tetragonal FeCoNi in I4mm
functional: revTPSS
DOS within ~0.2 eV of EF: 1.005 states/eV per atom
average electron speed at the Fermi level: 2.778 10⁵ m/s
spin polarisation of the electronic states near the Fermi level: -70.02 %
maximum atom-resolved spin moment: 2.684 Bohr magnetons

Zn5S3Se2 in Cm, +2% uniaxial strain along [001]
functional: LDA
conduction-band effective mass: 0.12 m₀

ordered PbS0.5Se0.5, two-dimensional structure
functional: PBEsol
remark: doubtful
electron affinity (EA): 3.1 eV

ScGaAlN3 in I4mm, -1% biaxial strain in the (001) plane
functional: PBEsol
remark: without LO-TO splitting
highest optical phonon frequency at Γ: 702 cm-1

hexagonal KSnAs in P63/mmc, lattice fixed to that of KZnAs
functional: PBEsol
average nearest-neighbor distance: 2.787 Å
average Sn-site bond length (3 nearest neighbors): 2.423 Å

cubic ordered Sn0.5Si0.5O2 in F-43m, lattice fixed to that of GeSiO4
functional: PBEsol
remark: doubtful
average nearest-neighbor distance: 1.592 Å

defect pyrochlore SbAgO3
functional: LDA
crystal density: 6.954 g/cm³
average nearest-neighbor distance: 2.080 Å
length of lattice vector a: 10.20 Å
average Sb-site bond length (6 nearest neighbors): 1.971 Å
experimental value: a = 10.244 Å (298 K, diffraction)

orthorhombic HfMoSi2 in Pmm2
functional: SCAN
theoretical energy gap: 0.0 eV

ZrVPt2Si2 in Pmn21, no spin
functional: PBE
DOS within ~0.4 eV of EF: 0.627 states/eV per atom
energy difference E − EFM (reference initialized as FM): 91.83 meV per V atom

HgP2 in P43212
functional: PBEsol
remark: doubtful
reciprocal of the direction-averaged inverse hole effective mass: 0.324 m₀

tetragonal ordered MgS0.5Se0.5 in P-4m2, ε_biax = -2% in the (001) plane
functional: HSE06
theoretical energy gap: 3.8 eV

VPd2Pb in Fm-3m
functional: PBE
remark: not the ground state
crystal density: 11.13 g/cm³
average nearest-neighbor distance: 2.836 Å
length of lattice vector a: 6.550 Å
average Pd-site bond length (8 nearest neighbors): 2.836 Å